Calculated properties

1. Br6Cs2NaY [I4/m]: r²SCAN+rVV10 mean atomic volume 35.2 Å³/atom; vs experiment: Br6Cs2NaY (Fm-3m): volume = 36.12 Å³/atom (diffraction)
2. FMgSbSr [P4/nmm]: r2SCAN mean atomic volume 23.6 Å³/atom
3. NdN [Fm-3m]: PBE mean atomic volume 17.2 Å³/atom; vs experiment: volume = 17.08 Å³/atom (diffraction)
4. ordered Sc3Mg0.5Zn0.5N [Fm-3m]: r2SCAN mean atomic volume 17.6 Å³/atom
5. KO8S2V [R-3]: r2SCAN mean atomic volume 13.2 Å³/atom
6. NbKrBr5 [P-1], no spin: r²SCAN+rVV10 mean atomic volume 32.5 Å³/atom
7. BLuNi4Sn [F-43m]: r2SCAN mean atomic volume 14.7 Å³/atom
8. Cr3Cs4Ni3S8 [Cmm2]: PBE mean atomic volume 26.7 Å³/atom
9. thallium cobalt trichloride [R-3c]: HSE06 mean atomic volume 23.8 Å³/atom
10. Eu2Ge [Pnma]: PBE mean atomic volume 29.9 Å³/atom; vs experiment: volume = 31.35 Å³/atom (diffraction)
11. calcium hydrogen difluoride [Fddd]: PBE mean atomic volume 11.1 Å³/atom
12. BClMg2N2 [C2/m]: r2SCAN mean atomic volume 16.4 Å³/atom; vs experiment: BClMg2N2 (Pbca): volume = 14.26 Å³/atom (diffraction)
13. As2BaCdLi2 [P2/m]: r2SCAN mean atomic volume 22.9 Å³/atom
14. V2H [I-42d]: r2SCAN mean atomic volume 9.7 Å³/atom
15. lithium yttrium tungstate [P2]: r2SCAN mean atomic volume 12.3 Å³/atom
16. delafossite silver indium oxide [R-3m]: r2SCAN mean atomic volume 14.8 Å³/atom; vs experiment: volume = 14.63 Å³/atom (diffraction)
17. H4NaV [P4/nmm]: r2SCAN mean atomic volume 8.6 Å³/atom
18. Dy2Ga7Ge5 [P1]: r2SCAN mean atomic volume 22.4 Å³/atom
19. CeLi2P2 [P-3m1]: r2SCAN mean atomic volume 19.9 Å³/atom
20. Mn2NiO6Os [P21/c]: r²SCAN+U mean atomic volume 10.4 Å³/atom
21. K2ScInSe4 [P2/m]: r²SCAN+rVV10 mean atomic volume 26.5 Å³/atom
22. BeIr [Pm-3m]: PBE mean atomic volume 11.0 Å³/atom
23. S4TaTl3 [I-43m]: rev-vdW-DF2 mean atomic volume 28.5 Å³/atom; vs experiment: volume = 28.20 Å³/atom (diffraction)
24. ordered Y2GeBr0.5Cl1.5 [P3m1]: HSEsol mean atomic volume 27.5 Å³/atom
25. Rb2PdO2 [Immm]: PBE mean atomic volume 18.7 Å³/atom
26. GePb3Te4 [R-3m]: rev-vdW-DF2 mean atomic volume 32.6 Å³/atom
27. Hf5Sn2S12 [C2/m]: r²SCAN+rVV10 mean atomic volume 23.5 Å³/atom
28. Co6Ga6Zr [Immm]: r2SCAN mean atomic volume 13.3 Å³/atom
29. CsO8ScSe2 [P-3]: HSE06 mean atomic volume 18.5 Å³/atom
30. Cs2MnSnTe4 [Fddd]: r²SCAN+rVV10 mean atomic volume 41.0 Å³/atom; vs experiment: volume = 41.67 Å³/atom (diffraction)
31. UFe4Al8 [I4/mmm]: PBE mean atomic volume 14.6 Å³/atom
32. sodium fluoborate [Cc]: PBE mean atomic volume 22.4 Å³/atom; vs experiment: NaBF4 (Cmcm): volume = 12.11 Å³/atom (diffraction)